{"formula": "Ga4Te2SeS", "case": "sheet", "xc": "HSE06@PBE", "computed band gap [eV]": 1.6}
{"formula": "CdSnO3", "sg": "R32", "xc": "HSE06@PBE", "computed band gap [eV]": 2.0, "expt.": "CdSnO3 (perovskite): band gap = 3.0 eV"}
{"formula": "BaSr2Ti3O9", "sg": "P-3m1", "case": "biaxially strained by -1% in the (11-20) plane", "xc": "HSE06", "computed band gap [eV]": 3.3}
{"formula": "MgGeN2", "sg": "P3m1", "xc": "HSE06", "computed band gap [eV]": 1.3, "expt.": "MgGeN2 (Pna21): band gap = 4.28 eV (film, optical transmittance)"}